DFT results

We ran HSE06 hybrid DFT on Hf2N6NbTi3 in P-3m1, #164 and found that its calculated VBM–CBM gap is 0.00 eV.
When AsGa2Sb in P3m1, #156 (pressurized to 8 GPa) is calculated with r²SCAN+rVV10, the average volume per atom is 23.0 A^3/atom.
When BaPdO3 in C2/m is calculated with r2SCAN meta-GGA, the average high-frequency dielectric constant is 5.364 and the long-wavelength refractive index n∞ averaged over polarisation directions is 2.316.
When As4Ga3In4P3 in R3m, #160 (+3% uniaxial strain parallel to [0001]) is calculated with HSE06 hybrid DFT, the calculated min. direct gap is 0.470 eV, the elastic strain energy is 8.448 meV atom⁻¹ and the axial stress under uniaxial loading (tensile positive) is 3.616 GPa.
We ran DFT (PBEsol) on SrNiGe in P4/nmm and found that its formation energy from the elements is -0.50 eV/atom.
When PdNiAs in P-62m is calculated with r2SCAN meta-GGA, the average volume per atom is 13.8 A^3/atom.
When Co3Pt in Pm-3m is calculated with DFT (PBEsol), the a-axis lattice constant is 3.607 Å, the theoretical density is 13.16 g/cm^3, the average nearest-neighbor distance ⟨dNN⟩ is 2.550 Å and the average distance between Co and its 12 nearest neighbours is 2.550 Å. As measured, it has a = 3.664 Å.
We ran DFT-LDA on Au2Pt in Cmcm, #63 (remark: doubtful: it includes the strain energy of another functional's geometry) and found that its formation energy from the elements is 0.09 eV/atom.
When SnTi2 in P6_3/mmc, #194 ((0001) biaxial strain, ε = +1.5%) is calculated with HSE12 (remark: without LO-TO splitting), the maximum zone-center phonon frequency (no LO-TO splitting) is 304 cm^-1.
We ran r²SCAN+rVV10 on As3Pd4SbSr4 in Imm2, #44 and found that its formation energy from the elements is -1.05 eV/atom.
We ran PET-OMat-S (machine-learned potential) on Li2SSe2Sn in Imm2, #44 and found that its incompressibility is 29 GPa.
When Ga2Mg3O6 in R3m, #160 ((0001) biaxial strain, ε = -2.4%) is calculated with evGW0@r²SCAN, the calculated min. direct gap is 5.304 eV.
When Au2Cu2Mo in P-3m1, #164 is calculated with EAM (force field) (remark: without LO-TO splitting), the maximum zone-center phonon frequency (no LO-TO splitting) is 207 cm^-1.
We ran HISS on Ga2GeS in I-42d, #122 and found that its conduction-band effective mass is 0.11 m₀.
When gadolinium pyrosilicate in C2/m, #12 (pressurized to 10 GPa) is calculated with DFT (PBEsol), the net magnetization is 1.27 μB per atom.
When AsNaTe2 in R3m, #160 is calculated with DFT (PBEsol), the incompressibility is 35 GPa.
We ran WC on Br4I2K2Te in I4/m, #87 and found that its calculated VBM–CBM gap is 1.93 eV.
When GaIrRhTi in I-4m2, #119 is calculated with DFT (PBEsol), the lowest optical-branch frequency at the BZ center (negative for an imaginary mode) is 134.9 cm^-1, the ρph(300 K) in the ab plane is 66.82 uOhm cm, the c-axis resistivity due to electron-phonon scattering at 300 K is 6.662 uOhm cm, the electron-phonon coupling constant λ is 0.286 and the electron mean free path λ (300 K) is 12.44 nm.
We ran PBE0 on Cd2Be4S5Se in R3m and found that its lowest optical-branch frequency at the BZ center (negative for an imaginary mode) is 36.58 cm^-1.
When As4Co2La2NiPt in C222, #21 is calculated with PBEsol+DMFT, the calculated VBM–CBM gap is 0.00 eV.
We ran r2SCAN meta-GGA on Cu2NbNi in Pmmn, #59 and found that its room-temperature resistivity is 31.4 uOhm cm.
We ran OFR2 on WGe2 in I4/mmm (+2% biaxial strain in the (001) plane) and found that its near-Fermi-level density of states (DOS, window half-width ≈ 0.2 eV) is 0.228 states/eV per atom, its mean carrier speed at the Fermi energy is 4.164 10⁵ m/s, its elastic strain energy is 13.08 meV atom⁻¹ and its average in-plane stress (tensile positive) is 7.836 GPa.
We ran DFT (PBEsol) on Y2AuCuGe2 in P3m1 (remark: without LO-TO splitting) and found that its maximum zone-center phonon frequency (no LO-TO splitting) is 218 cm^-1.
When LaPd2Si in R-3m (on the lattice of LaPd2Ga) is calculated with HISS, the near-Fermi-level density of states (DOS, window half-width ≈ 0.2 eV) is 0.512 states/eV per atom and the mean carrier speed at the Fermi energy is 5.794 10⁵ m/s.